{"formula": "monoclinic Ir3O8Ti", "sg": "C2/m, monoclinic", "xc": "GGA-PBEsol", "average volume per atom [Å3/atom]": 11}
{"formula": "trigonal AsNPbZr", "sg": "P3m1, trigonal", "case": "on the lattice of PbVNAs", "xc": "rev-vdW-DF2", "density of states within about 0.2 eV of the Fermi energy [states/eV per atom]": 0.379, "mean Fermi velocity ⟨v_F⟩ [10⁵ m/s]": 7.322}
{"formula": "monoclinic Ag4F7V", "sg": "Cm, monoclinic", "xc": "r²SCAN", "maximum spin magnetic moment on a single atom [μ_B]": 1.870}
{"formula": "Sr2TiN2Br2", "sg": "I4/mmm", "case": "at 15 GPa", "xc": "HSE", "theoretical minimum direct energy gap [eV]": 1.331}
{"formula": "Hf2ZrTiO8", "sg": "Pmm2", "case": "+1% biaxial strain in the (001) plane", "xc": "GGA-PBE", "distance from zirconium to the furthest atom in its first coordination sphere [Å]": 2.113, "ε_zz (z normal to the (001) plane) [%]": -1.561}
{"formula": "trigonal MoSSe", "sg": "P-3m1, trigonal", "case": "+4.5% uniaxial strain along [0001], other dimensions held", "xc": "PBE+D3(BJ)", "remark": "without LO-TO splitting", "top zone-centre optical mode [cm-1]": 436, "measured": "MoSSe (P3m1): highest zone-centre phonon = 442 cm⁻¹ (film, 1 layer, 10 K, Raman)"}
{"formula": "trigonal manganese germanium nitride (MnGeN2)", "sg": "P3m1, trigonal", "xc": "GGA-PBE", "remark": "not the ground state; doubtful", "magnetization M [Bohr magnetons per atom]": 0.6}
{"formula": "Zn4Te2SSe", "sg": "Amm2", "case": "at 6 GPa", "xc": "PBE+D3", "electron effective mass [m0]": 0.14}